| compound | space group | system | experiment | theory | remark | result |
|---|---|---|---|---|---|---|
| Pd₂CuGa | P4/mmm, tetragonal | +1.6% biaxial strain in the (001) plane | - | DFT-r2SCAN | - | out-of-plane strain ε⊥ for the (001) orientation -2.236 % |
| VCdI₄ | C2/m, monoclinic | - | - | HSE06+D3(BJ) | - | magnetic moment per atom 0.50 μ_B/atom |
| C₂H₆Cd | P2₁/c, monoclinic | at 1 GPa | C2H6Cd (P21/c) at ambient pressure: volume = 11.16 Å³/atom (150 K, diffraction) | HSE06+D3 | - | cell volume per atom 9.8 Å^3/atom |
| Al₄N₃P | R3m, rhombohedral | - | - | DFT-r2SCAN | - | theoretical VBM–CBM gap 0.00 eV |
| Cu₂BiSbS₂Cl₄ | Amm2, orthorhombic | - | - | DFT-HSE06 | - | theoretical VBM–CBM gap 1.34 eV |
| In₅Bi₃S₃ | Pmm2, orthorhombic | - | - | AK13 | - | theoretical VBM–CBM gap 0.00 eV |
| Li₅BiO₅ | C2/m, monoclinic | - | - | MACE-MPA-0 (machine-learned potential) | - | G_VRH 50.81 GPa; modulus of elasticity (Hill average) 126.0 GPa; Hill-averaged Poisson ratio 0.240; polycrystalline longitudinal sound velocity 5.814 km/s; polycrystalline shear wave velocity 3.399 km/s; Debye temperature ΘD from the average sound velocity 502.9 K |
| Ti₈V₃CrIr₄ | Pm-3m, cubic | - | - | DFT-PBEsol | - | DOS within ~0.4 eV of EF 1.052 states/eV per atom; spin polarisation near the Fermi level -25.75 %; largest on-site spin moment 1.047 μ_B |
| NpAu₂Ge₂ | I4/mmm, tetragonal | - | - | OFR2 | not the ground state | DOS within ~0.2 eV of EF 0.401 states/eV per atom; spin polarisation near the Fermi level 35.64 %; largest on-site spin moment 3.860 μ_B |
| B2 SrO | - | at 20 GPa | SrO (Fm-3m) at ambient pressure: electron mass = 0.77 m_e (polaron, Hall mobility) | DFT (LDA) | - | effective mass of electrons 0.43 mₑ |
| BaSr₃SeTe₃ | Amm2, orthorhombic | +2% biaxial strain in the (010) plane | - | DFT-PBEsol | doubtful | effective mass of electrons 0.36 mₑ |
| Pd15AgSn4 | P4/mmm | - | - | DFT-HSE06 | - | cell volume per atom 15.9 Å^3/atom |